Calculated properties

Formula, Symmetry, Case, Theory, Volume [Å³ per atom], experimental value
trigonal SnVS4, "P-3m1, trigonal", -, DFT (LDA), 19, -
hexagonal BaPd2, "P6/mmm, hexagonal", -, PET-OMAD-S (machine-learned potential), 25, -
orthorhombic K2CuAgHf2O6, "Amm2, orthorhombic", -, DFT-PBEsol, 16, -
triclinic Si6CSn4Ge, "P1, triclinic", -0.5% biaxial strain in the (010) plane, DFT (r2SCAN), 22, -
BaSrPt2Al3, Cm, -, DFT (r2SCAN), 23, -
trigonal In3NP2, "P3m1, trigonal", -, DFT-PBEsol, 22, -
orthorhombic SbPOCl8, "Pnma, orthorhombic", -, r2SCAN+D3(BJ), 26, volume = 26.86 Å³/atom (diffraction)
rhombohedral W4Te3, "R-3m, rhombohedral", -, rev-vdW-DF2, 20, -
In2Al4N5P, P3m1, -, vdW-DF3-opt2, 14, -
orthorhombic AuGe4, "Ccce, orthorhombic", -, DFT-PBEsol, 19, -
orthorhombic ZnSnBi2, "Pmmn, orthorhombic", +1% uniaxial strain along [001], MACE-MPA-0 (machine-learned potential), 28, -
hexagonal Ta4SnC2S, "P-6m2, hexagonal", -, PET-MAD-S 1.6 (machine-learned potential), 15, -